{"formula": "Cs2HfCl6", "sg": "Fm-3m", "xc": "HSE06+D3", "calculated direct band gap [eV]": 5.55, "calculated band gap including spin-orbit coupling [eV]": 5.46, "ρ [g cm⁻³]": 4.02, "energy relative to competing phases [meV/atom]": -71, "lab value": "optical gap 5.6 eV (powder, photoluminescence excitation maximum of the intrinsic 375 nm emission), density 3.9 g/cm³ (single crystal)"}
{"formula": "Ni2Sc2O7 (nickel scandium oxide)", "sg": "Fd-3m, no. 227", "xc": "r²SCAN+U", "ρ [g cm⁻³]": 5.02}
{"formula": "B3CN2Rb2Sr", "sg": "C2, no. 5", "xc": "PBEsol", "modulus of rigidity [GPa]": 24, "Young modulus [GPa]": 59}
{"formula": "pyrochlore calcium pyroantimonate", "xc": "HSEsol", "magnetic moment [μB per atom]": 0.0}
{"formula": "Lu2Rh2O7", "sg": "Fd-3m", "xc": "r2SCAN", "magnetic moment [μB per atom]": 0.2}
{"formula": "Ta5Si4 (tantalum silicide)", "sg": "P21/c, no. 14", "xc": "r2SCAN", "magnetic moment [μB per atom]": 0.0}
{"formula": "Ag16Cd7PtS8Se24Si8", "sg": "Cm, no. 8", "xc": "HSEsol", "magnetic moment [μB per atom]": 0.0}
{"formula": "2H-molybdenum(IV) sulfide", "xc": "r²SCAN+rVV10", "ρ [g cm⁻³]": 4.90, "energy relative to competing phases [meV/atom]": -183, "cohesive energy [eV per atom]": 5.02, "lab value": "density 5.06 g/cm³ (hexagonal, molybdenite, 288 K), cohesive energy 5.18 eV per atom"}
{"formula": "beta-tantalum metal", "sg": "P42/mnm, no. 136", "xc": "r2SCAN", "V/N [Å3/atom]": 18, "lab value": "Ta (P-421m): volume 18.34 Å³/atom (diffraction)"}
{"formula": "PdOsO4 (palladium osmium oxide)", "sg": "Cmmm, no. 65", "xc": "r2SCAN", "magnetic moment [μB per atom]": 0.0}
{"formula": "I5In7Te8", "sg": "P1, no. 1", "xc": "r²SCAN+rVV10", "ρ [g cm⁻³]": 5.30, "energy relative to competing phases [meV/atom]": 23, "cohesive energy [eV per atom]": 2.77}
{"formula": "beta-carborundum", "xc": "r2SCAN", "ε_∞ (r2SCAN)": 6.51, "lab value": "electronic permittivity 6.52 (3C, index squared extrapolated to zero photon energy, refractive index extrapolation)"}
{"formula": "Zr12Co15Al32", "sg": "P4/mmm", "xc": "PBEsol", "ρ [g cm⁻³]": 5.50, "energy relative to competing phases [meV/atom]": -6, "density of states at the Fermi level [per eV per atom]": 0.70}
{"formula": "DyPaO4 (dysprosium protactinium oxide)", "sg": "R-3m, no. 166", "case": "(01-12) surface plane", "xc": "r2SCAN", "remark": "4f levels left out", "ionization potential (IP) [eV]": 6.7}
{"formula": "MgHfAs2 (magnesium hafnium arsenide)", "sg": "R-3m, no. 166", "case": "(10-17) surface plane", "xc": "PBEsol", "surface energy γ [J m⁻²]": 0.8}
{"formula": "D8m pentamolybdenum trisilicide", "xc": "HSE06", "calculated energy gap [eV]": 0.0, "lab value": "band gap 0 eV (metallic, no gap)"}
{"formula": "Co-Ni-Pt compound Co3Ni2Pt", "sg": "C2/m, no. 12", "xc": "r2SCAN", "ρ [g cm⁻³]": 11.72, "energy relative to competing phases [meV/atom]": 29, "cohesive energy [eV per atom]": 4.92, "density of states at the Fermi level [per eV per atom]": 0.64}
{"formula": "CsSr3Pd8Ge2As6", "sg": "P4/mmm", "xc": "PBEsol", "V/N [Å3/atom]": 21}
{"formula": "AlGaLiO6Sb", "sg": "Pna21, no. 33", "xc": "r²SCAN+rVV10", "electron effective mass for density of states calculations [m0]": 0.36, "DOS effective mass m_d* for holes [m0]": 7.17, "smallest splitting between the lowest and next conduction bands near the conduction band minimum [eV]": 1.64, "effective electron mass m_n* in the direction of lowest mass [m0]": 0.35, "electron effective mass in the heaviest direction [m0]": 0.39, "splitting between the spin-up and spin-down conduction band minima [eV]": 0.00}
{"formula": "MoFeSn", "sg": "F-43m", "xc": "the study of doping limits (r²SCAN, against HSE06's band edges)", "p-type pinning energy relative to the VBM [eV]": 0.30, "n-type doping limit below the CBM [eV]": -0.40}
{"formula": "AlFe4HSiTi2", "sg": "Pmmm, no. 47", "xc": "PBEsol", "magnetic moment [μB per atom]": 0.0}
{"formula": "KCuP2S6", "sg": "I4/mcm", "xc": "HSE06", "calculated direct band gap [eV]": 2.30}
{"formula": "Zr4SnC3", "sg": "P63/mmc", "case": "(10-12) surface", "xc": "r2SCAN", "vacuum work function [eV]": 3.4}
{"formula": "SbSe5W3", "sg": "Pm, no. 6", "xc": "r²SCAN+rVV10", "remark": "the magnetic order is undecided", "maximum local magnetic moment [μ_B]": 0.13, "magnetization [T]": 0.01, "magnitude of the spin polarization at the Fermi level [%]": 19, "magnetic energy difference ΔE = E_other − E_FM (lowest-energy other order) [meV per magnetic atom]": 4}
{"formula": "Zr-Mn-Ni compound ZrMnNi4", "sg": "F-43m, no. 216", "xc": "r2SCAN", "maximum local magnetic moment [μ_B]": 3.98, "magnetization [T]": 0.78, "magnitude of the spin polarization at the Fermi level [%]": 44, "magnetic energy difference ΔE = E_other − E_FM (lowest-energy other order) [meV per magnetic atom]": 81}
{"formula": "BiHf23O48 (bismuth hafnium oxide)", "sg": "Imm2, no. 44", "xc": "HSE06", "calculated energy gap [eV]": 2.2}
{"formula": "SnSiO4", "sg": "Cmcm", "xc": "PBEsol", "ρ [g cm⁻³]": 4.94, "energy relative to competing phases [meV/atom]": 114}
{"formula": "Co21Ge2C6", "sg": "Fm-3m", "xc": "PBEsol", "E_form [eV per atom]": 0.0}
{"formula": "ZnHf6N3 (zinc hafnium nitride)", "sg": "P21/m, no. 11", "xc": "r2SCAN", "ρ [g cm⁻³]": 12.84, "energy relative to competing phases [meV/atom]": 93, "cohesive energy [eV per atom]": 6.60, "density of states at the Fermi level [per eV per atom]": 0.44}
{"formula": "Th3Te (thorium telluride)", "sg": "P4/nmm, no. 129", "xc": "r2SCAN", "modulus of rigidity [GPa]": 15, "Young modulus [GPa]": 42}
{"formula": "PdCrO4", "sg": "Pmn21", "xc": "r2SCAN", "ρ [g cm⁻³]": 6.22, "cohesive energy [eV per atom]": 4.46, "density of states at the Fermi level [per eV per atom]": 0.126}
{"formula": "K5Ir8B8 (potassium iridium boride)", "sg": "I4/mmm, no. 139", "xc": "r²SCAN+rVV10", "magnetic moment [μB per atom]": 0.0}